Computed values

Calculations on hexagonal YGa₃ (P6₃/mmc, hexagonal) with DFT (r2SCAN) yield a bulk modulus B of 78 GPa.
Calculations on Sc7NbW12O48 (P1) with DFT (r2SCAN) yield a bulk modulus B of 38 GPa.
Calculations on monoclinic BaRh₂Si₉ (C2/c, monoclinic) with DFT (PBEsol) yield a bulk modulus B of 121 GPa.
Calculations on Cs3CdTe3 (P-1) with r2SCAN+rVV10 yield a bulk modulus B of 13 GPa.
Calculations on MgHgSi2As4 (I-4) with DFT (r2SCAN) yield a bulk modulus B of 67 GPa.
With DFT-LDA, we obtain for tetragonal Hf₂Zr₂O (P4/mmm, tetragonal) a bulk modulus B of 153 GPa.
Experiment gives Al4SiC4 (P63mc) a bulk modulus of 182 GPa (powder, 295 K, energy-dispersive synchrotron X-ray diffraction to 6 GPa). With DFT (r2SCAN), we obtain for hexagonal Al₄SiC₄ a bulk modulus B of 180 GPa.
With r2SCAN+rVV10, we obtain for tetragonal NiIr₃ (I4/mmm, tetragonal) a bulk modulus B of 341 GPa.
Calculations on orthorhombic HfTi₂AlN (Cmcm, orthorhombic) with DFT (r2SCAN) yield a bulk modulus B of 155 GPa.
Calculations on hexagonal TlSc₄Se₃ (P6₃/mmc, hexagonal) with DFT (r2SCAN) yield a bulk modulus B of 81 GPa.
With DFT (r2SCAN), we obtain for cubic Y₃Al (Pm3̄m, cubic) a bulk modulus B of 49 GPa.
Calculations on orthorhombic Hf₃B₃C (Cmcm, orthorhombic) with r2SCAN+rVV10 yield a bulk modulus B of 236 GPa.
Calculations on trigonal NaNi₂Se₂ (P3̄m1, trigonal) (nonmagnetic calculation) with DFT (r2SCAN) yield a bulk modulus B of 59 GPa.
With r2SCAN+rVV10, we obtain for orthorhombic ScNiSi (Pnma, orthorhombic) a bulk modulus B of 146 GPa.
Calculations on rhombohedral Y₂Hf₂N₃ (R3̄m, rhombohedral) with DFT (PBEsol) yield a bulk modulus B of 179 GPa.
With r2SCAN+rVV10, we obtain for orthorhombic Cs₂O₂ (Immm, orthorhombic) a bulk modulus B of 29 GPa.
Calculations on Zr2N (P-3m1) with DFT (r2SCAN) yield a bulk modulus B of 159 GPa.
Calculations on monoclinic NaTlBaO₃ (Cc, monoclinic) with DFT (r2SCAN) yield a bulk modulus B of 73 GPa.
Calculations on rhombohedral TlCu₃Te₃ (R3̄, rhombohedral) with DFT (r2SCAN) yield a bulk modulus B of 30 GPa.
With r2SCAN+rVV10, we obtain for trigonal ordered Hg₀.₈Cd₀.₂Te (P3m1, trigonal) a bulk modulus B of 43 GPa.
With r2SCAN+rVV10, we obtain for Ti2V2Co (I4/mmm) a bulk modulus B of 162 GPa.
With DFT (r2SCAN), we obtain for monoclinic BiTeO₄ (Cc, monoclinic) a bulk modulus B of 81 GPa.
With r2SCAN+rVV10, we obtain for trigonal Ti₃NbPb₂C₂ (P3m1, trigonal) a bulk modulus B of 130 GPa.
Calculations on hexagonal EuYIn (P6₃/mmc, hexagonal) with DFT (r2SCAN) yield a bulk modulus B of 43 GPa.
Calculations on La3Ni3Sn (Cmcm) with DFT (r2SCAN) yield a bulk modulus B of 69 GPa.
With DFT (r2SCAN), we obtain for GdFe4Al8 (I4/mmm) a bulk modulus B of 118 GPa.
When PbBiO2Cl (tetragonal Sillen X, I4/mmm) is measured, the bulk modulus is 56 GPa (powder, 300 K, high-pressure synchrotron XRD). Calculations on orthorhombic PbBiO₂Cl (Cmcm, orthorhombic) with r2SCAN+rVV10 yield a bulk modulus B of 58 GPa.
Calculations on monoclinic Ca₁₆PdSi₇O₃₂ (Cm, monoclinic) with DFT (r2SCAN) yield a bulk modulus B of 96 GPa.
With DFT (r2SCAN), we obtain for monoclinic PaVO₅ (C2/c, monoclinic) a bulk modulus B of 33 GPa.
Calculations on Nd3HoZr4O14 (R-3m) with DFT (r2SCAN) yield a bulk modulus B of 177 GPa.
With DFT (r2SCAN), we obtain for tetragonal PrAg₈Al₄ (I4/mmm, tetragonal) a bulk modulus B of 99 GPa.
With DFT (r2SCAN), we obtain for orthorhombic Ti₃Ga₃Al₂ (Pmmm, orthorhombic) a bulk modulus B of 118 GPa.